Computed values

According to r2SCAN+U+rVV10, CaMnCl4 (I41/a) has a bulk modulus B of 42 GPa.

According to r2SCAN meta-GGA, Pt6B (C2/c) has a bulk modulus B of 248 GPa.

According to r2SCAN meta-GGA, Sr24Hf3GeO32 (Pm-3m) has a bulk modulus B of 95 GPa.

At the r2SCAN meta-GGA level, Hf6FeAl2 (P-62m) shows a bulk modulus B of 117 GPa.

According to r2SCAN meta-GGA, ScNi3Ga2 (C2/m) has a bulk modulus B of 148 GPa.

According to r2SCAN+D4, dehydroxylated pyrophyllite (Al2Si4O11) (P-1) has a bulk modulus B of 56 GPa.

At the r2SCAN meta-GGA level, MnP-type platinum silicide shows a bulk modulus B of 189 GPa.

According to r2SCAN meta-GGA, Ni5Ge3 (C2/c) has a bulk modulus B of 177 GPa.

At the r2SCAN meta-GGA level, Li6ZnGa2 (R-3m) shows a bulk modulus B of 35 GPa.

According to DFT (PBEsol), Zr5NbC5 (C2/m) has a bulk modulus B of 219 GPa.

According to r2SCAN meta-GGA, LiMgPt2Al2 (P-3m1) has a bulk modulus B of 128 GPa.

At the r2SCAN+rVV10 level, Sn2Sb2Te5 (P-3m1) shows a bulk modulus B of 36 GPa.

According to r2SCAN meta-GGA, Ba24Sr11InO36 (Pm) has a bulk modulus B of 76 GPa.

At the r2SCAN+U level, LiNi3AlO5 (Cm) shows a bulk modulus B of 190 GPa.

According to r2SCAN+rVV10, scheelite thorium germanate has a bulk modulus B of 194 GPa. Experiment gives it a bulk modulus of 186 GPa (powder, synchrotron XRD in diamond-anvil cell).

According to r2SCAN meta-GGA, Lu17Al6TaO36 (P1) has a bulk modulus B of 178 GPa.

According to r2SCAN meta-GGA, Nb4InC2As (P-6m2) has a bulk modulus B of 183 GPa.

At the r2SCAN+rVV10 level, MgZrN2 (I41/amd) shows a bulk modulus B of 202 GPa.

According to r2SCAN+U, Ca16Mo15SiO48 (P-1) has a bulk modulus B of 181 GPa.

At the r2SCAN+rVV10 level, Te2SeO7 (Pmn21) shows a bulk modulus B of 35 GPa.

According to r2SCAN meta-GGA, ScAg3Zn8 (P3m1) has a bulk modulus B of 97 GPa.

At the r2SCAN meta-GGA level, LuNiRu (Imma) shows a bulk modulus B of 166 GPa.

According to r2SCAN meta-GGA, BaSi4O9 (P321) has a bulk modulus B of 121 GPa.

According to r2SCAN meta-GGA, Ni2Ge (dinickel germanide) (P63/mmc) has a bulk modulus B of 198 GPa.